antiperovskite SnSc3C by r²SCAN+rVV10 → formation enthalpy -0.92 eV atom⁻¹
HgBi2Se2Cl4 (C2/m) by r²SCAN → electronic dielectric permittivity ε_el (r2SCAN meta-GGA) 6.25
ordered Ga0.5Al0.5Sb (P3m1) by r²SCAN → formation enthalpy -0.24 eV atom⁻¹
HfMo2O8 (P4/nnc) by PBE0 → computed minimum direct energy gap 5.46 eV, density ρ 4.98 g cm⁻³
rock-salt PbTe by r²SCAN+rVV10 → mean atomic volume 34.3 A^3/atom; vs observed: volume 33.36 Å³/atom (120 K, diffraction)
AuCs2N3 (P4/mbm) by r²SCAN+rVV10 → mean atomic volume 26.4 A^3/atom
TaTiH3 (R3m) by r²SCAN → formation enthalpy -0.35 eV atom⁻¹
CaBaAs2O7 (P2_1/c) by r²SCAN+rVV10 → mean atomic volume 16.1 A^3/atom